First-principles data

[PBEsol] AgLaOSe [P3m1]: volume = 22.8 Å³/atom
[r2SCAN+D3(BJ)] GeSSe [P3m1]: mean electron mass = 0.35 m_e
[rSCAN] WMoSe2Te2 [P-6m2], +1.5% biaxial strain in the (0001) plane (remark: doubtful: the gap is so narrow that the bands may be inverted): mean electron mass = 0.63 m_e
[PBEsol] YSc4N5 [I4/m]: lowest optical phonon at the zone centre (negative if imaginary) = 201.8 cm⁻¹
[PET-MAD-S 1.6 (machine-learned potential)] ZnCa2N2 [I4/mmm], +1.2% uniaxial strain along [110]: energy relative to the unstrained cell = 0.914 meV/atom, uniaxial stress, positive in tension = 1.512 GPa
[HSE06@PBE] NaLaZr2O6 [P4/mmm]: theoretical smallest direct gap = 5.247 eV
[r²SCAN] MgZnO2 [R-3m], -1.5% biaxial strain in the (0001) plane: theoretical band gap = 3.69 eV; vs lab value: MgZnO2 (alloy, P63mc): band gap 4.5 eV (film)
[LDA] MoSbF [P-6m2]: density of states within about 0.2 eV of the Fermi level = 0.817 states/eV per atom, spin polarisation near the Fermi level = 46.52 %, largest spin moment on one atom = 1.276 μB
[PBE] AlCuAg2 [Pmm2]: density of states within about 0.2 eV of the Fermi level = 0.315 states/eV per atom
[PBEsol] Ru2GeSi [P2_1], +1.5% biaxial strain in the (001) plane (remark: doubtful: the gap is so narrow that the bands may be crossed or inverted): theoretical band gap = 0.06 eV; vs lab value: unstrained RuSi0.5Ge0.5 (alloy, P213): band gap 0.2 eV (electrical transport)
[LDA] In2SbAs [P-4m2]: volume = 30.6 Å³/atom
[MACE-MPA-0+D3(BJ) (machine-learned potential)] Al2SeS [R3m], at 4.5 GPa: volume = 20.6 Å³/atom
[CHGNet 0.3.0 (machine-learned potential)] RuCs2Cl6 [Fm-3m], +1.5% uniaxial strain along [001]: volume = 32.9 Å³/atom
[PBEsol] SnGe3O8 [Immm], +1.2% uniaxial strain along [010]: hole mass (harmonic mean over directions) = 1.339 m_e, energy relative to the unstrained cell = 1.442 meV/atom, uniaxial stress, positive in tension = 4.213 GPa
[revTPSS] ZrGeTiSiO8 [I-4m2], at 10 GPa: mean electron mass = 0.40 m_e
[LDA] Ag2PbSnS4 [C2/m], +1.6% uniaxial strain along [100]: theoretical band gap = 0.00 eV
[PBE] CoRh [R-3m]: volume = 12.7 Å³/atom
[WC] Ni3Co2Si10 [I4/mmm]: density of states within about 0.4 eV of the Fermi level = 0.206 states/eV per atom
[PBE] AlInZn [P4mm]: density of states within about 0.2 eV of the Fermi level = 0.383 states/eV per atom
[LDA] BiCsO3 [Pm-3m], -0.8% uniaxial strain along [001] (remark: doubtful): density of states within about 0.2 eV of the Fermi level = 0.666 states/eV per atom
[PBEsol] ZnPbCs2Br6 [P4/mmm]: hole mass (harmonic mean over directions) = 0.194 m_e
[PBEsol] HgPb3SeTe3 [R3m]: theoretical smallest direct gap = 0.561 eV
[PBE0] hawleyite (CdS), +2% biaxial strain in the (001) plane: theoretical smallest direct gap = 2.361 eV; vs lab value: unstrained CdS (zincblende, F-43m): band gap 2.4 eV (300 K, direct)
[MACE-MPA-0 (machine-learned potential)] TiZr2SiO8 [I-4m2]: lowest optical phonon at the zone centre (negative if imaginary) = 125.3 cm⁻¹